DFT results

When K₃TaO₈ (No. 121) is calculated with PBE0@PBE, the calculated energy gap is 6.39 eV.
We ran r2SCAN-L on Al₃NPAs (No. 44) (under 5 GPa pressure) and found that its calculated energy gap is 0.81 eV.
When Ba₂RuInO₆ (No. 225) ((111)-plane biaxial strain: +1%) is calculated with SevenNet-0 (machine-learned potential) (remark: not the ground state), the strain-induced change in total energy is 2.058 meV/atom and the direction-averaged in-plane stress σip (positive for tension) is 2.267 GPa.
We ran SevenNet-0 (machine-learned potential) on SrCuGe₃ (No. 107) (remark: without LO-TO splitting) and found that its top zone-centre optical mode is 164 cm⁻¹.
When LiPr₂S₃H (No. 71) is calculated with DFT-r2SCAN, the average volume per atom is 18.7 A^3/atom.
We ran SevenNet-0 (machine-learned potential) on InAsO₄ (No. 65) (remark: without LO-TO splitting) and found that its top zone-centre optical mode is 762 cm⁻¹.
We ran DFT-r2SCAN on Co2IrSi3 (P4/mmm) (remark: without LO-TO splitting) and found that its top zone-centre optical mode is 444 cm⁻¹.
When 8H-SiC (P63mc) (+1.5% uniaxial strain along [1-100]) is calculated with DFT-r2SCAN (remark: without LO-TO splitting), the top zone-centre optical mode is 959 cm⁻¹. Experiment gives unstrained SiC (3-layer polytype, F-43m) a highest zone-centre phonon of 795 cm⁻¹ (Raman).
We ran DFT-PBEsol on CdMg₂OTe₂ (No. 21) and found that its ΔHf is -0.89 eV per atom.
When SrClBr (P4/nmm) is calculated with DFT-PBEsol, the calculated smallest direct gap is 4.383 eV.
When Sc₄TiN₄ (No. 87) is calculated with DFT-HSE06 (remark: doubtful: it includes the strain energy of another functional's geometry), the ΔHf is -1.80 eV per atom.
When NbVMn₂ (No. 225) is calculated with DFT (LDA) (remark: doubtful), the Fermi velocity averaged over the Fermi surface is 3.536 10⁵ m/s.
We ran MACE-MPA-0 (machine-learned potential) on TaMoCo₂ (No. 65) and found that its bulk modulus K is 232 GPa.
When B₃As₂Sb (No. 44) is calculated with DFT-HSE06, the calculated smallest direct gap is 2.058 eV.
We ran DFT-PBEsol on MgCdZn₂Te₄ (No. 121) and found that its me* is 0.09 m_e.
When Mg3Sc2Fe (P4/mmm) is calculated with DFT-PBEsol (remark: without LO-TO splitting), the top zone-centre optical mode is 289 cm⁻¹.